Simulation summary

r2SCAN+rVV10 run on KMgI3 [R-3] finished: average volume per atom = 39.2 A^3/atom
DFT-PBE run on strontium gallium tantalate [I4/m] finished: average volume per atom = 12.6 A^3/atom; vs measured: volume 12.27 Å³/atom (298 K, diffraction)
r2SCAN+U run on Zn2FeO4 [C2/c] finished: average volume per atom = 10.6 A^3/atom
r2SCAN+U run on Be3Co2O5 [Cc] finished: average volume per atom = 8.6 A^3/atom
DFT-r2SCAN run on GeSi2O6 [Fdd2] finished: average volume per atom = 15.1 A^3/atom
r2SCAN+rVV10 run on Mo4As2S11 [P3] finished: average volume per atom = 22.1 A^3/atom
PBE0 run on Al2Li3Na3F12 [Ia-3d] finished: average volume per atom = 11.2 A^3/atom; vs measured: volume 11.13 Å³/atom (diffraction)
r2SCAN+rVV10 run on Mg3LiS2Br3 [P3m1] finished: average volume per atom = 21.7 A^3/atom
DFT-r2SCAN run on Al2Sr3Ge3 [P-62m] finished: average volume per atom = 27.7 A^3/atom
r2SCAN+D4 run on NH2TeF5 [P21] finished: average volume per atom = 12.1 A^3/atom; vs measured: volume 12.69 Å³/atom (160 K, diffraction)
DFT-r2SCAN run on Mn2FeWO6 [R3] finished: average volume per atom = 11.0 A^3/atom
DFT-r2SCAN run on Sn4PdK4 [F-43m] finished: average volume per atom = 32.4 A^3/atom
r2SCAN+D4 run on Y3SbSe6 [P21/m] finished: average volume per atom = 29.2 A^3/atom
DFT-r2SCAN run on TlMgLi2 [Fm-3m] finished: average volume per atom = 18.8 A^3/atom; vs measured: volume 19.68 Å³/atom (diffraction)
DFT-HSE06 run on Na2PdS2 [Cmc21] finished: average volume per atom = 20.1 A^3/atom
DFT-r2SCAN run on Pd4Na2GeSb [Pmn21] finished: average volume per atom = 18.9 A^3/atom
r2SCAN+rVV10 run on EuBeSiO4 [I-4] finished: average volume per atom = 12.3 A^3/atom
DFT-r2SCAN run on Sn2EuSrO6 [Cmmm] finished: average volume per atom = 13.4 A^3/atom
DFT-HSE06 run on tetragonal potassium azide [I4/mcm] finished: average volume per atom = 17.0 A^3/atom; vs measured: volume 16.62 Å³/atom (diffraction)
DFT-r2SCAN run on CsNa3Se2 [R-3m] finished: average volume per atom = 31.9 A^3/atom
DFT-r2SCAN run on potassium pyrosulphate [P1] finished: average volume per atom = 16.2 A^3/atom; vs measured: K2S2O7 (C2/c): volume 14.95 Å³/atom (diffraction)
DFT-r2SCAN run on TiNiN [P4/nmm] finished: average volume per atom = 10.1 A^3/atom
r2SCAN+rVV10 run on MgPbCaCl6 [P-6] finished: average volume per atom = 21.7 A^3/atom
DFT-r2SCAN run on Zn2RaLi2O4 [C2/m] finished: average volume per atom = 12.4 A^3/atom
DFT-r2SCAN run on Fe8Ru3Ir5 [Pm-3m] finished: average volume per atom = 13.3 A^3/atom
DFT-r2SCAN run on RbNa2LiBe2F8 [P-3m1] finished: average volume per atom = 11.6 A^3/atom
DFT-r2SCAN run on ZnSrLi2N2 [R-3m] finished: average volume per atom = 13.9 A^3/atom
r2SCAN+U run on MnPdO3 [R-3] finished: average volume per atom = 10.6 A^3/atom
DFT-PBEsol run on Nb13Ti4 [I4/m] finished: average volume per atom = 17.2 A^3/atom
r2SCAN+rVV10 run on LiAgO2 [Cm] finished: average volume per atom = 11.8 A^3/atom
r2SCAN+D4 run on LiGeI3 [R3m] finished: average volume per atom = 34.1 A^3/atom
DFT-r2SCAN run on Na7Fe3O4S4 [P-4] finished: average volume per atom = 16.8 A^3/atom